## cubic Al2PtTi in Fm-3m, No. 225, +1% uniaxial strain along [110]
DFT (PBE) results
atomic volume: 15.3 Å3/atom

## trigonal SnMgO2 in P3m1, No. 156
SevenNet-0 (machine-learned potential) results
atomic volume: 15.7 Å3/atom

## monoclinic Ni2PdCoSi2Ge2 in Pm, No. 6, on the lattice of PtPdNi2Si2Ge2
DFT (PBEsol) results
computed band gap: 0.00 eV

## monoclinic HfZrSiTa in Pm, No. 6
PET-MAD-S 1.6 (machine-learned potential) results
formation enthalpy: -0.27 eV/atom

## CdZn2Se3 in P3m1
Stillinger-Weber (force field) results
atomic volume: 24.3 Å3/atom

## orthorhombic MoTiSi2 in Pmc21, No. 26
DFT (PBE) results
computed band gap: 0.00 eV

## corderoite (Hg3S2Cl2) in I213, No. 199, at 1 GPa
DFT (r2SCAN) results
remark: without LO-TO splitting
ω_max(Γ): 313 1/cm

## orthorhombic V2GeO in Cmmm, No. 65, at 12 GPa
DFT (LDA) results
DOS within ~0.2 eV of EF: 0.585 states/eV per atom

## monoclinic HfAl4GeSi2O14 in Cm, No. 8
rSCAN results
remark: doubtful
hole eff. mass (directional harmonic avg.): 3.031 m0

## Mo2SSe3, atomically thin sheet, +2% uniaxial strain in its plane, at right angles to a shortest lattice vector, other dimensions held
DFT (PBE) results
remark: doubtful
VBM depth below vacuum: 5.38 eV

## KNbO3 in Pm-3m, +2.25% biaxial strain in the (001) plane
GW (G0W0 from PBEsol) results
computed band gap: 2.41 eV

## tetragonal SnCoRu2 in P4/mmm, No. 123
SevenNet-l3i5 (machine-learned potential) results
atomic volume: 14.8 Å3/atom

## Cs2NaInI6 in P4/mmm
hybrid DFT (HSE06) results
remark: doubtful: the step to a band edge, which was taken from another method's bands, may not hold here
computed band gap: 0.53 eV

## monoclinic GeHf5N8 in Pm, No. 6
DFT (PBE) results
remark: doubtful
me*: 0.45 m0

## trigonal Ga3AsBi2 in P3m1, No. 156
DFT (PBEsol) results
formation enthalpy: -0.01 eV/atom

## monoclinic Cd4TiCaSb4 in P2/m, No. 10, +2.4% uniaxial strain along [010], other dimensions held
DFT (PBEsol) results
net magnetization: 0.17 μ_B/atom

## monoclinic RhCo2O4 in Cm, No. 8
PBE+U results
a: 9.788 angstrom
lattice parameter b: 6.556 angstrom
lattice parameter c: 5.925 angstrom
cell angle beta (conventional cell): 126.5 deg

## Nb3VC3Si in P3m1
r²SCAN+rVV10 results
DOS within ~0.4 eV of EF: 0.472 states/eV per atom

## orthorhombic MnTiLa2O7 in Cmc21, No. 36
PBE+U results
highest spin magnetic moment among all atomic sites: 3.050 μ_B

## HfZrSe4 in P4/nbm
PET-MAD-S 1.6 (machine-learned potential) results
atomic volume: 24.1 Å3/atom

## PtSnS4, atomically thin sheet, +3% uniaxial strain along a shortest lattice vector, other dimensions held
hybrid DFT (HSE06) results
computed band gap: 2.24 eV

## trigonal MoReS2Se2 in P3m1, No. 156
optB88-vdW results
remark: doubtful: it includes the strain energy of another functional's geometry
formation enthalpy: -0.54 eV/atom

## rhombohedral VO (vanadium monoxide) in R-3m, No. 166
PBE+U results
net magnetization: 0.00 μ_B/atom

## tetragonal ZnCdO2 in P-4m2, No. 115, -1.2% biaxial strain in the (001) plane
DFT (LDA) results
remark: without LO-TO splitting
ω_max(Γ): 535 1/cm

## orthorhombic Sn2CaSrO6 in Pmma, No. 51, Pmma order with 67% unlike pairs
DFT (r2SCAN) results
total-energy difference E − E(ordered Imm2): 4.229 meV/atom

## rhombohedral Nb2WV2C5 in R-3m, No. 166
rev-vdW-DF2 results
atomic volume: 10.2 Å3/atom

## InAlS3 in R-3c
DFT (PBEsol) results
computed lowest direct bandgap: 1.224 eV

## spinel tin nitride
revPBE results
atomic volume: 13.7 Å3/atom

## L1₁-ordered CuPt, -0.5% biaxial strain in the (0001) plane
DFT (PBE) results
atomic volume: 14.0 Å3/atom

## D022 Al3Mo
RPBE+SOC results
DOS within ~0.2 eV of EF: 0.780 states/eV per atom
average vF: 3.026 10⁵ m/s

## rhombohedral barium titanate, -1.5% uniaxial strain along [0001]
DFT (PBEsol) results
computed lowest direct bandgap: 2.518 eV
measured: unstrained BaTiO3 (P4mm): smallest direct gap = 3.05 eV (298 K, optical absorption)

## B20 cobalt monosilicide in P213, No. 198
SevenNet-0 (machine-learned potential) results
bulk modulus K: 209 GPa
measured: bulk modulus = 207 GPa